DFT results

BaGeF6 (R-3m, #166); GW (G0W0 from PBE); computed band gap: 10.15 eV
LuAu2 (I4/mmm, #139), on the lattice of ScAu2; DFT (PBE); computed band gap: 0.00 eV
rock-salt SrO; HSE06@PBE; computed band gap: 5.02 eV [expt.: band gap 6.0 eV]
BeTe (F-43m); HSEsol; computed band gap: 2.55 eV [expt.: band gap 2.7 eV (zincblende)]
CsHgF3 (Pm-3m), on the lattice of CsCdF3; HSE06@PBE; computed band gap: 2.57 eV
K2S (Fm-3m), +3% uniaxial strain along [111], other dimensions held; GW (G0W0 from LDA); computed band gap: 4.02 eV
CrB-type NiB, -1.2% biaxial strain in the (100) plane; DFT (r2SCAN); computed band gap: 0.00 eV [expt.: unstrained NiB (Cmcm): band gap 0 eV (metallic, no gap)]
BAlP2 (P-4m2, #115); HSE06@PBE; computed band gap: 1.36 eV
zinc-blende AlP; HSE06@PBE; computed band gap: 2.30 eV [expt.: band gap 2.41 eV (zincblende, 300 K, indirect)]
ZrTa2C3 (P-3m1); rev-vdW-DF2; computed band gap: 0.00 eV
ZrCu2Al (Fm-3m, #225), on the lattice of ZrCu2In; DFT (LDA); computed band gap: 0.00 eV
MgZnO2 (R-3m, #166), +3% biaxial strain in the (0001) plane; HSE06@PBE; computed band gap: 4.15 eV [expt.: Mg0.5Zn0.5O (alloy): band gap 4.5 eV (film, metastable solid solution)]
antifluorite Li2Se; HSE06@PBE; computed band gap: 3.79 eV
NaCuO2 (C2/m, #12); PBEsol+U; computed band gap: 0.97 eV
B3As2Bi (P3m1, #156); hybrid DFT (HSE06); computed band gap: 0.81 eV
SrC2 (I4/mmm, #139), on the lattice of CaC2; HSE06@PBE; computed band gap: 2.26 eV